AlCsS2 (C2/c) by r²SCAN+rVV10 -> heat of formation -1.56 eV per atom
NaB2F7 (C2/c) by r²SCAN+rVV10 -> heat of formation -3.12 eV per atom
GaAgGeS4 (I-4) by r²SCAN+rVV10 -> heat of formation -0.53 eV per atom
TcTiSi4 (Cmmm) by DFT (r2SCAN) -> heat of formation -0.46 eV per atom
Th2HgN2 (I4/mmm) by DFT-PBE -> heat of formation -1.32 eV per atom
FeZrP (Pnma) by DFT (r2SCAN) -> heat of formation -1.02 eV per atom
LiPdBe (P4/nmm) by DFT-PBEsol -> heat of formation -0.27 eV per atom
Zn2Ca (P6/mmm) by DFT (r2SCAN) -> heat of formation -0.29 eV per atom; vs measured: Zn2Ca (Imma): formation enthalpy = -22.5 kcal/mol (298 K)
elpasolite LaNaCs2Cl6 by r²SCAN+rVV10 -> heat of formation -2.53 eV per atom; vs measured: formation enthalpy = -2391 kJ/mol (ideal cryolite (elpasolite), cubic, single crystal, 298 K, solution calorimetry with thermochemical cycle)
Ag2Zr3Yb (P4/mmm) by DFT-PBE -> heat of formation -0.12 eV per atom
Sr2K4As2O (I4/mmm) by r²SCAN+rVV10 -> heat of formation -1.17 eV per atom
CaPbO2 (P4/nmm) by DFT (r2SCAN) -> heat of formation -2.14 eV per atom